DFT results

vdW-DF-cx run on Ca2MgSi2O7 in P-421m finished: volume per atom = 12.8 Å³/atom [experiment: volume = 12.81 Å³/atom (300 K, diffraction)]